Simulation summary

[HSE06] BaZnSn [Cmcm]: calculated band gap E_g = 0.0 eV
[HSE06] Sc₂ZnAl [Pmma, No. 51] (remark: doubtful: it includes the strain energy of another functional's geometry): E_f = -0.5 eV/atom
[HSE06] RbMgSbI6 [P312], at 8 GPa (remark: without LO-TO splitting): highest phonon wavenumber at q = 0 (without LO–TO splitting) = 280 1/cm
[rSCAN] InGaN₂ [P3m1, No. 156], ε_[0001] = -1%, uniaxial: calculated band gap E_g = 0.7 eV; vs experimental value: In0.5Ga0.5N (alloy, wurtzite, P63mc): band gap 1.75 eV (film, 295 K, optical absorption)